Simulation summary

Task: estimate the r2SCAN result for A15 AuZr₃.
Answer: unit-cell edge length a 5.507 Å
In experiments on it, a = 5.482 Å (A15).

Task: estimate the revPBE result for zinc blende copper(I) chloride (F4̄3m, No. 216) (remark: without LO-TO splitting).
Answer: ω_max(Γ) 108 cm-1
Experimentally, it has a highest zone-centre phonon of 166 cm⁻¹ (4.2 K, inelastic neutron scattering).

Q: What does HSE06+D3 give for chromium tetraphosphide (CrP₄) (C2/c, No. 15)?
A: The calculated bandgap is 0.8 eV.

Task: estimate the r2SCAN-L result for Cr5B3 (I4/mcm).
Answer: spin magnetic moment of Cr 0.00 μB

Q: What does B3LYP give for tetragonal Pb₂CsBr₅?
A: The heat of formation is -1.3 eV atom⁻¹.

Task: estimate the HSE06+D3 result for yttrium gallium garnet (Y₃Ga₅O₁₂).
Answer: heat of formation -2.8 eV atom⁻¹

Q: What does B3LYP give for PbBi2S4 (Pnma) (remark: it relaxed far from the starting structure)?
A: The calculated bandgap is 2.1 eV.

Task: estimate the r2SCAN, Reuss's bound at 300 K result for MAX-phase AlTi₂N.
Answer: bulk elastic modulus 161 GPa
Measurements on it find a bulk modulus of 169 GPa (MAX phase).

Task: estimate the BEEF-vdW result for thenardite-type silver sulfate.
Answer: cell volume per atom 15 Å^3/atom
When it is measured, the volume is 13.40 Å³/atom (diffraction).

Task: estimate the revPBE result for platinum diselenide (PtSe₂) (P3̄m1, No. 164) (remark: it relaxed far from the starting structure).
Answer: calculated bandgap 1.3 eV
In experiments on PtSe2 (1T, P-3m1), the band gap is 0.62 eV (film, bilayer, scanning tunneling spectroscopy).

Q: What does revPBE+D3 give for Ti₂GeC MAX phase?
A: The heat of formation is -0.9 eV atom⁻¹.

Task: estimate the PBE0 result for OsCa₃LiO₆ (R3̄c, No. 167).
Answer: cell volume per atom 12 Å^3/atom
When OsCa3LiO6 (R-3c) is measured, the volume is 12.17 Å³/atom (290 K, diffraction).

Task: estimate the RPBE result for ZrGeO4 (I41/a).
Answer: elastic constant C33 237 GPa, elastic constant C44 55.2 GPa and elastic constant C66 89.0 GPa

Task: estimate the RPBE result for gamma-copper(I) iodide (F4̄3m, No. 216).
Answer: TO phonon frequency at Γ 104 cm-1
In experiments on it, the zone-centre TO phonon is 133 cm⁻¹ (zincblende, 40 K).

Task: estimate the B3LYP result for HfMo2 (Fd-3m).
Answer: unit-cell edge length a 7.598 Å
When HfMo2 (Fd-3m) is measured, a = 7.555 Å (diffraction).

Q: What does PBE0 give for AgGdGe (P6̄2m, No. 189)?
A: The spin magnetic moment of Gd is 7.10 μB.

Q: What does r2SCAN+rVV10 give for SrO2 (I4/mmm)?
A: The heat of formation is -2.2 eV atom⁻¹.
In experiments on it, the formation enthalpy is -156.4 kcal/mol (single crystal, 298 K).

Q: What does QSGW with the vertex give for NaInTe2 (I4/mcm) (on the r2SCAN+rVV10 structure)?
A: The calculated direct band gap is 1.95 eV.

Q: What does PBE0 give for beryllium (Be) (P6₃/mmc, No. 194)?
A: The elastic constant C33 is 407 GPa, the elastic constant C44 is 182 GPa and the elastic constant C66 is 142 GPa.
In experiments on Be (P63/mmc), the C33 is 342 GPa (single crystal), the C44 is 154.9 GPa (hcp, single crystal, 298 K) and the C66 is 132.8 GPa.

Q: What does BEEF-vdW give for spinel cadmium chromium sulfide?
A: The spin magnetic moment of Cr is 2.81 μB.
Measurements on CdCr2S4 (Fd-3m) find an ordered moment of 3 μB (normal cubic spinel, single crystal, for Cr, 2 K, SQUID magnetometry).

Q: What does PBEsol give for alpha-beryllium oxide?
A: The unit-cell edge length a is 2.693 Å and the length of lattice vector c is 4.373 Å.
When BeO (P63mc) is measured, a = 2.698, c = 4.38 Å (hexagonal).

Q: What does BEEF-vdW, with its ensemble's spread give for strontium hydroxide (Sr(OH)₂) (Pnma, No. 62)?
A: The heat of formation is -1.8 eV atom⁻¹.
Measurements on it find a formation enthalpy of -959 kJ/mol (298 K).

Q: What does r2SCAN+rVV10, corrected for spin-orbit coupling give for Tl6SI4 (P4/mnc)?
A: The calculated bandgap is 1.5 eV.
Measurements on it find a band gap of 2.04 eV.

Task: estimate the r2SCAN+rVV10 result for vuorelainenite (V₂MnO₄).
Answer: unit-cell edge length a 8.444 Å
In the lab, it shows a = 8.519 Å (spinel).